crystal & symmetry & functional & atomic volume [A^3/atom] & expt. \\
\hline
HfTiTaB6 & P6mm & r²SCAN & 9.2 & - \\
MnFeO2 & I41/a & r2SCAN+U & 10.6 & - \\
orthorhombic Cu$_2$Li$_4$Se$_3$ & Imm2 & r2SCANh & 16.8 & - \\
monoclinic FeMnF$_5$ & C2 & r2SCAN+U & 12.4 & - \\
orthorhombic CoNi$_6$O$_8$ & Immm & r²SCAN & 9.4 & - \\
rhombohedral U$_3$Ce$_2$Ba$_2$O$_{11}$ & R$\bar{3}$m & r2SCAN+U & 15.9 & - \\
InSeI & R3m & r²SCAN & 35.8 & InSeI (I41/a): volume 36.45 Å³/atom (diffraction) \\
monoclinic CoF$_4$ & P2$_1$/c & r2SCANh & 12.2 & - \\
HfPd3 & Pm-3m & GGA-PBE & 16.2 & HfPd3 (P63/mmc): volume 15.57 Å³/atom (diffraction) \\
1T-PdSe$_2$ & - & rev-vdW-DF2 & 19.9 & PdSe2 (Pbca): volume 21.20 Å³/atom (diffraction) \\
tetragonal ordered CsSn$_{0.5}$Si$_{0.5}$Te$_2$ & I$\bar{4}$2m & r2SCAN+rVV10 & 39.4 & - \\
cubic PtLi$_3$ & Pm$\bar{3}$m & r²SCAN & 13.8 & - \\